Compound & Space group & Case & Method & Remark & Result & lab value \\
\hline
Fe5B2P & I4/mcm & +3% isotropic strain within the (001) plane & rev-vdW-DF2 & - & calculated electronic band gap 0.00 eV & - \\
hexagonal molybdenum phosphide & - & - & DFT-PBE & - & lattice parameter along the a axis 3.243 angstrom; unit-cell parameter c 3.194 angstrom; mass density 7.244 g/cm3; avg. NN distance r_NN 2.461 angstrom & a = 3.23 Å (hP2), density = 7.34 g/cm³ \\
MgZnO2 & Pmc21 & +3% uniaxial strain along [100] & AM05 & - & strain energy 3.550 meV per atom; uniaxial stress (+ tensile, − compressive) 3.120 GPa & - \\
Ti3Si3S2O2 & C2 & - & DFT-PBE & - & average distance from the Si site to the atoms in its nearest-neighbour shell 2.440 angstrom & - \\
cristobalite-like boron phosphate & - & -1.6% isotropic strain within the (001) plane & DFT-PBEsol & - & static ε_r 4.9 & - \\
barium dititanate & C2 & -1.2% isotropic strain within the (100) plane & DFT-r2SCAN & - & m_e* 1.01 m0 & - \\
Mn2CoNi & P2/m & - & SevenNet-l3i5 (machine-learned potential) & - & E_form 0.05 eV/atom & - \\
zinc-blende Sn0.5Ge0.5 & - & under an applied pressure of 6 GPa & DFT-PBE & - & N(E_F) 0.009 states/eV per atom & - \\
CuSbPCl & P3m1 & - & PBE+D3(BJ) & - & cell volume per atom 20.4 Å³ per atom & - \\
Cs2RbTaO8 & I-42m & - & DFT (LDA) & - & cell volume per atom 16.6 Å³ per atom & - \\
H2ZnO2 & - & 2D slab, in-plane strain: +2%, biaxial & DFT-HSE06 & - & EA 1.18 eV & - \\
half-Heusler ScAuSn & F-43m & +3% uniaxial strain along [001], other dimensions held & DFT-r2SCAN & without LO-TO splitting & highest phonon wavenumber at q = 0 (without LO–TO splitting) 198 cm-1 & - \\
SrYIr4C4 & F222 & - & DFT-PBEsol & - & E_form 0.12 eV/atom & - \\
KSrHfBiO6 & P42/mmc & - & LAK & doubtful: it includes the strain energy of another functional's geometry & E_form -2.51 eV/atom & - \\
Pb2SO5 & C2/m & uniaxial strain ε = -3% along [010] & r2SCAN+rVV10 & - & orientationally averaged effective hole mass (harmonic average) 1.462 m0; strain energy 3.317 meV per atom; uniaxial stress (+ tensile, − compressive) -2.343 GPa & - \\
α-silicon nitride & P31c & - & PET-OMAD-S+D3(BJ) (machine-learned potential) & - & cell volume per atom 10.4 Å³ per atom & volume = 10.49 Å³/atom (diffraction) \\